DFT results

Within SevenNet-l3i5 (machine-learned potential), ordered HfTa₀.₅Nb₀.₅C₂ (C2/m, no. 12) is found to have a shear modulus (Hill average) of 167.2 GPa, a Young's modulus (Hill average) of 417.5 GPa and a Poisson's ratio (Hill average) of 0.249.
RuNiGeSi (Pmn2₁, no. 31) was studied in GGA-PBEsol, where its shear modulus (Hill average) equals 101.8 GPa, its Young's modulus (Hill average) equals 260.2 GPa, its Poisson's ratio (Hill average) equals 0.278, its longitudinal speed of sound in a polycrystal equals 6.372 km/s, its transverse speed of sound in a polycrystal equals 3.534 km/s and its elastic Debye temperature equals 495.1 K.
Within rev-vdW-DF2, AsP₃ (R-3m, no. 166) (remark: doubtful: differences from other cells or methods may come from unequal k-meshes, smearings or other settings) is found to have a shear modulus (Hill average) of 39.43 GPa, a Young's modulus (Hill average) of 94.67 GPa, an elastic constant C11 of 141.9 GPa, an elastic constant C12 of 48.02 GPa, an elastic constant C13 of 33.81 GPa and an elastic constant C33 of 44.79 GPa.
In2AlGaP4 (Cm) was studied in r²SCAN, where its shear modulus (Hill average) equals 43.01 GPa, its Young's modulus (Hill average) equals 109.0 GPa, its energy of mixing from InGaP2 and InAlP2 in the Cm structure equals 0.821 meV/atom, its Poisson's ratio (Hill average) equals 0.267, its Vickers hardness (empirical estimate) equals 6.494 GPa and its longitudinal speed of sound in a polycrystal equals 5.758 km/s.
Al4InAs3Sb2 (Cm) was studied in PET-MAD-S 1.6 (machine-learned potential), where its shear modulus (Hill average) equals 31.29 GPa, its Young's modulus (Hill average) equals 79.43 GPa, its highest zone-centre vibration of the computed cell equals 349.1 cm⁻¹, its energy of mixing from In5As3Sb2 and Al5As3Sb2 in the Cm structure equals 10.23 meV/atom, its Poisson's ratio (Hill average) equals 0.269 and its Vickers hardness (empirical estimate) equals 4.725 GPa.
MoCoSi (F-43m, no. 216) was studied in SevenNet-0 (machine-learned potential), where its shear modulus (Hill average) equals 24.66 GPa, its Young's modulus (Hill average) equals 70.79 GPa, its elastic constant C11 equals 243.2 GPa, its elastic constant C12 equals 153.6 GPa, its elastic constant C44 equals 16.14 GPa and its Poisson's ratio (Hill average) equals 0.436.
ordered Mg₀.₅Zn₂.₅Al₂N₄ (C2, no. 5) was studied in PET-OMAD-S+D3(BJ) (machine-learned potential), where its shear modulus (Hill average) equals 33.32 GPa, its Young's modulus (Hill average) equals 86.45 GPa, its highest zone-centre vibration of the computed cell equals 766.9 cm⁻¹, its Poisson's ratio (Hill average) equals 0.297, its longitudinal speed of sound in a polycrystal equals 5.130 km/s and its transverse speed of sound in a polycrystal equals 2.755 km/s.
Within SevenNet-0+D3(BJ) (machine-learned potential), ordered In₀.₇₅Ga₀.₂₅Se (Pm, no. 6) is found to have a shear modulus (Hill average) of 12.99 GPa and a Young's modulus (Hill average) of 34.33 GPa.
Within rVV10, ordered GeS₀.₅Se₀.₂₅Te₀.₂₅ (Pm, no. 6) is found to have a shear modulus (Hill average) of 15.36 GPa, a Young's modulus (Hill average) of 38.86 GPa and a Poisson's ratio (Hill average) of 0.265.
Within GFN1-xTB (tight binding), ordered Al₀.₅Ga₀.₅P (P-4m2, no. 115) is found to have a shear modulus (Hill average) of 37.49 GPa, a Young's modulus (Hill average) of 95.30 GPa, a highest zone-centre vibration of the computed cell of 368.5 cm⁻¹, an energy of mixing from GaP and AlP in the F-43m structure of -46.38 meV/atom, a Poisson's ratio (Hill average) of 0.271 and a longitudinal speed of sound in a polycrystal of 6.302 km/s.
Within MACE-MPA-0 (machine-learned potential), Hf₈C₅ (R-3m, no. 166) is found to have a shear modulus (Hill average) of 96.22 GPa, a Young's modulus (Hill average) of 246.4 GPa, an elastic constant C11 of 346.1 GPa, an elastic constant C12 of 119.8 GPa, an elastic constant C13 of 109.7 GPa and an elastic constant C33 of 313.9 GPa.
Within r²SCAN+rVV10, Cr3Si-type Nb₃Pt is found to have a shear modulus (Hill average) of 90.52 GPa, a Young's modulus (Hill average) of 239.1 GPa, an elastic constant C11 of 413.0 GPa, an elastic constant C12 of 127.2 GPa, an elastic constant C44 of 66.10 GPa and a Poisson's ratio (Hill average) of 0.321.
Within PET-OMAD-S (machine-learned potential), HgMg₅S₄Se₂ (Cm, no. 8) is found to have a shear modulus (Hill average) of 14.68 GPa, a Young's modulus (Hill average) of 40.32 GPa, a highest zone-centre vibration of the computed cell of 354.5 cm⁻¹, a Poisson's ratio (Hill average) of 0.373, a longitudinal speed of sound in a polycrystal of 4.554 km/s and a transverse speed of sound in a polycrystal of 2.050 km/s.
As measured, Zr3N4 (Pnma) has a Young's modulus of 171.5 GPa (film, mean of five paired hardness and modulus readings). Within GGA-PBEsol, Zr₃N₄ (I-43d, no. 220) is found to have a shear modulus (Hill average) of 16.64 GPa, a Young's modulus (Hill average) of 47.59 GPa, an elastic constant C11 of 118.0 GPa, an elastic constant C12 of 110.8 GPa, an elastic constant C44 of 39.90 GPa and a Poisson's ratio (Hill average) of 0.430.
Within PET-OMAD-S+D3(BJ) (machine-learned potential), MoSeTe (Pmma, no. 51) is found to have a shear modulus (Hill average) of 42.25 GPa, a Young's modulus (Hill average) of 105.1 GPa and a Poisson's ratio (Hill average) of 0.244.
Experiment gives ZrO2 (baddeleyite, P21/c) a shear modulus of 97 GPa. Experiment gives ZrO2 (phase not stated) a Young's modulus of 190 GPa (298 K). anatase-type ZrO2 (I41/amd) was studied in r²SCAN, where its shear modulus (Hill average) equals 40.26 GPa, its Young's modulus (Hill average) equals 112.7 GPa, its elastic constant C11 equals 335.4 GPa, its elastic constant C12 equals 109.2 GPa, its elastic constant C13 equals 143.5 GPa and its elastic constant C33 equals 226.3 GPa.
CaSn₃SeS₃ (P4/mmm, no. 123) was studied in MACE-MPA-0+D3(BJ) (machine-learned potential), where its shear modulus (Hill average) equals 21.04 GPa, its Young's modulus (Hill average) equals 56.31 GPa, its highest zone-centre vibration of the computed cell equals 208.2 cm⁻¹ and its energy of mixing from CaSn3Se4 and CaSn3S4 in the Pm-3m structure equals 8.599 meV/atom.
InGa₂Al₃P₅N (Cm, no. 8) was studied in PET-MAD-S 1.6 (machine-learned potential), where its shear modulus (Hill average) equals 48.36 GPa, its Young's modulus (Hill average) equals 122.2 GPa, its highest zone-centre vibration of the computed cell equals 616.7 cm⁻¹, its energy of mixing from InGa2Al3P6 and InGa2Al3N6 in the P1 structure equals 112.3 meV/atom, its Poisson's ratio (Hill average) equals 0.263 and its Vickers hardness (empirical estimate) equals 7.303 GPa.
Within GFN1-xTB (tight binding), ordered In₀.₂₅Ga₀.₂₅Al₀.₅P₀.₇₅As₀.₂₅ (Pmm2, no. 25) is found to have a shear modulus (Hill average) of 31.49 GPa, a Young's modulus (Hill average) of 82.07 GPa and an energy of mixing from Ga2Al2P3As and In2Al2P3As in the Pmm2 structure of -47.45 meV/atom.
ordered Na₂FeZn₀.₅Cd₀.₅As₂ (I-42m, no. 121) was studied in MACE-MPA-0 (machine-learned potential) (remark: not the ground state), where its shear modulus (Hill average) equals 19.84 GPa, its Young's modulus (Hill average) equals 49.46 GPa, its highest zone-centre vibration of the computed cell equals 182.3 cm⁻¹ and its energy of mixing from Na2FeZnAs2 and Na2FeCdAs2 in the P-4m2 structure equals -0.377 meV/atom.
Within MACE-MPA-0 (machine-learned potential), CoAuAs2S2 (P21) is found to have a shear modulus (Hill average) of 64.76 GPa and a Young's modulus (Hill average) of 162.6 GPa.
SrCaPBr (P4/mmm, no. 123) was studied in PET-OMAD-S+D3(BJ) (machine-learned potential), where its shear modulus (Hill average) equals 29.88 GPa, its Young's modulus (Hill average) equals 75.14 GPa, its elastic constant C11 equals 84.34 GPa, its elastic constant C12 equals 50.54 GPa, its elastic constant C13 equals 13.77 GPa and its elastic constant C33 equals 141.1 GPa.
Within SevenNet-l3i5 (machine-learned potential), CoCu (P-6m2, no. 187) is found to have a shear modulus (Hill average) of 67.54 GPa, a Young's modulus (Hill average) of 182.0 GPa, an elastic constant C11 of 291.4 GPa, an elastic constant C12 of 172.7 GPa, an elastic constant C13 of 117.0 GPa and an elastic constant C33 of 396.2 GPa.
PbSi₂N₄ (Pm, no. 6) was studied in GFN1-xTB (tight binding), where its shear modulus (Hill average) equals 56.93 GPa, its Young's modulus (Hill average) equals 148.0 GPa and its highest zone-centre vibration of the computed cell equals 859.7 cm⁻¹.